r2SCAN meta-GGA gives GeSi₇ [R3̄m] a lattice constant a of 4.904 Å, a lattice constant c of 24.84 Å, a density of 2.592 g/cm³, a mean distance to the nearest neighbour of 2.465 Å, a shortest distance from Si to its first shell of neighbours of 2.451 Å and a longest distance from Si to its first shell of neighbours of 2.562 Å. SevenNet-l3i5 (machine-learned potential) predicts that CsRbO₂ [C2] (C2 configuration, 62% heteroatomic pairs) has a transverse speed of sound in a polycrystal of 1.573 km/s and an elastic Debye temperature of 179.4 K. GW (G₀W₀@HSE06) gives Ga4AlSb2As3 [Imm2] a calculated band gap of 1.34 eV. r2SCAN+D3(BJ) gives Zr₂TiS₃Se₃ [R3] a hole mass (harmonic mean over directions) of 0.281 m_e. HSE06@PBE predicts that Tl₃NbP₂Cl₂ [Fmm2] has a calculated band gap of 1.43 eV. WC gives Nb₂Fe₃Ni [R3̄m] (↑↑↓) a net magnetic moment of 0.07 μB/atom. DFT (PBEsol) gives Ca₄SbS₂Cl [I4/mmm] a bulk modulus of 47 GPa. SevenNet-0 (machine-learned potential) predicts that Ta₄Au [I4/m] (remark: doubtful: it relaxed to a cell whose proportions differ from the given one's by over 8%) has a shear modulus (Hill average) of 19.35 GPa, a Young's modulus (Hill average) of 55.96 GPa, an elastic constant C11 of 185.6 GPa, an elastic constant C12 of 153.9 GPa, an elastic constant C13 of 172.2 GPa and an elastic constant C33 of 216.5 GPa. PET-OMat-S (machine-learned potential) gives In₄Ga₃AlP₈ [P4̄m2] a bulk modulus of 68 GPa. DFT-LDA predicts that Sr₃CaAu₆Ag₂ [F222] (P = 0.5 GPa) has a density of states within about 0.4 eV of the Fermi level of 0.342 states/eV per atom. r2SCAN meta-GGA gives LaAu₂AgGa₂ [P3̄m1] a formation energy of -0.58 eV/atom. BLYP predicts that Mo₆InSi [P4/mmm] (remark: doubtful: it includes the strain energy of another functional's geometry) has a formation energy of 0.28 eV/atom. r2SCAN meta-GGA predicts that MnP-type molybdenum monoarsenide [Pnma] (applied [001]–[010] shear of +2.25%) has a density of states within about 0.2 eV of the Fermi level of 0.543 states/eV per atom, an energy relative to the unstrained cell of 1.755 meV/atom and a shear stress of 1.464 GPa. PET-OMat-S (machine-learned potential) predicts that Ti₄RuRh [P4/mmm] has a lowest optical phonon at the zone centre (negative if imaginary) of 108.8 cm⁻¹. r2SCAN meta-GGA predicts that Hg2PoTe [P4/mmm] (+3% uniaxial strain along [110]) (remark: without LO-TO splitting) has a highest zone-center phonon frequency of 112 cm-1. LDA+U gives InCrBF₆ [P1] (120° spin spiral) a net magnetic moment of 0.00 μB/atom. r2SCAN+rVV10 gives Ti₂VMoS₈ [Pmm2] a formation energy of -1.22 eV/atom. MACE-MPA-0 (machine-learned potential) predicts that Cu₄P₆N₁₂O [I4̄3m] has a volume of 11.2 Å³/atom. SevenNet-0 (machine-learned potential) gives PdAu₃Sn₆ [P3m1] a bulk modulus of 64 GPa. DFT (PBEsol) predicts that MnGaGe [P4/nmm] (spins alternating (100) planes) has a net magnetic moment of 0.00 μB/atom. As measured, MnGaGe (Cu2Sb type, P4/nmm) has a saturation moment per atom of 0.553 μB. r2SCAN+D3(BJ) predicts that C3H5N3O8 [Cmc21] has a volume of 10.0 Å³/atom. Experimentally, it has a volume of 10.48 Å³/atom (293 K, diffraction). HSE06 hybrid DFT gives Ti₅WMn₄ [P4/mmm] (P = 8 GPa) a density of states within about 0.2 eV of the Fermi level of 0.635 states/eV per atom. SevenNet-0 (machine-learned potential) gives MgMn2SeTe2 [Immm] (remark: not the ground state) a formation energy of -0.41 eV/atom. r2SCAN meta-GGA predicts that V₂ZrTaW₄Si₄ [Amm2] has a density of states within about 0.4 eV of the Fermi level of 0.723 states/eV per atom, a shear modulus (Hill average) of 121.6 GPa, a Young's modulus (Hill average) of 311.4 GPa, a Poisson's ratio (Hill average) of 0.280, a longitudinal speed of sound in a polycrystal of 5.913 km/s and a transverse speed of sound in a polycrystal of 3.267 km/s.